Computed values

PET-OMAD-S (machine-learned potential) gives ZrTiSi4 (space group No. 38) (under uniaxial strain of +1% in the [010] direction) an atomic volume of 15.2 A^3/atom.
r²SCAN gives NaCl-type yttrium monoselenide a crystal density of 5.838 g cm⁻³, a mean nearest-neighbour (NN) spacing of 2.879 Å, a cell parameter a of 5.759 Å and an average of the 6 shortest interatomic distances from the Y site of 2.879 Å. Measurements on YSe (Fm-3m) find a = 5.711 Å.
HSE06@PBE gives a sheet of BiSbSe3 a calculated E_g^dir of 1.486 eV.
LDA gives HfNF (space group F-43m) (-2.4% uniaxial strain along [111]) an atomic volume of 10.8 A^3/atom.